First-principles data

rhombohedral ScInO3 (#161) (-3% biaxial strain in the (0001) plane) was studied in PET-OMAD-S (machine-learned potential) (remark: without LO-TO splitting), where its highest zone-center phonon equals 651 cm-1.
trigonal VZr2N3 (#164) was studied in PET-OMAD-S (machine-learned potential) (remark: without LO-TO splitting), where its highest zone-center phonon equals 571 cm-1.
Within PET-MAD-S 1.6 (machine-learned potential), ScGa2AlN4 (P-42m) (remark: without LO-TO splitting) is found to have a highest zone-center phonon of 716 cm-1.
Within r2SCAN+D3(BJ), cubic LiCuS (#216) (at 4 GPa) (remark: without LO-TO splitting) is found to have a highest zone-center phonon of 427 cm-1.
cubic C (carbon) (#227) was studied in PET-OMat-S (machine-learned potential) (remark: without LO-TO splitting), where its highest zone-center phonon equals 1244 cm-1. When C (Fd-3m) is measured, the highest zone-centre phonon is 1332.3 cm⁻¹ (diamond, Raman).
Within PET-OMAD-S (machine-learned potential), trigonal GaAlAsSb (#156) (remark: without LO-TO splitting) is found to have a highest zone-center phonon of 343 cm-1.
YSi3 (Pm-3m) (at 10 GPa) was studied in DFT (PBE) (remark: without LO-TO splitting), where its highest zone-center phonon equals 334 cm-1.
Within PBE+D3(BJ), LiOH (P4/nmm) (-1.5% uniaxial strain along [100]) (remark: without LO-TO splitting) is found to have a highest zone-center phonon of 3784 cm-1. When unstrained LiOH (P4/nmm) is measured, the highest zone-centre phonon is 3678 cm⁻¹ (powder, infrared absorption).
Within DFT (PBE), InGaAlAs3 (P3m1) (remark: without LO-TO splitting) is found to have a highest zone-center phonon of 344 cm-1.
Within MACE-MPA-0 (machine-learned potential), rhombohedral Ba2HgB2O6 (#166) (remark: without LO-TO splitting) is found to have a highest zone-center phonon of 1114 cm-1.
GaAl5N3As3 (P3m1) was studied in r2SCAN meta-GGA (remark: without LO-TO splitting), where its highest zone-center phonon equals 738 cm-1.
trigonal Pb6O (#163) was studied in MACE-MPA-0 (machine-learned potential) (remark: without LO-TO splitting), where its highest zone-center phonon equals 76 cm-1.
Within rev-vdW-DF2, tetragonal Zn2STe (#115) (-0.75% biaxial strain in the (110) plane) (remark: without LO-TO splitting) is found to have a highest zone-center phonon of 260 cm-1.
Within DFT (PBE), orthorhombic Sc2InN3 (#71) (remark: without LO-TO splitting) is found to have a highest zone-center phonon of 532 cm-1.
Within DFT (PBE), B2 ruthenium monoaluminide (#221) (+1.2% biaxial strain in the (001) plane) (remark: without LO-TO splitting) is found to have a highest zone-center phonon of 299 cm-1.
Within DFT-LDA, trigonal Pb2SnI6 (#164) (remark: without LO-TO splitting) is found to have a highest zone-center phonon of 158 cm-1.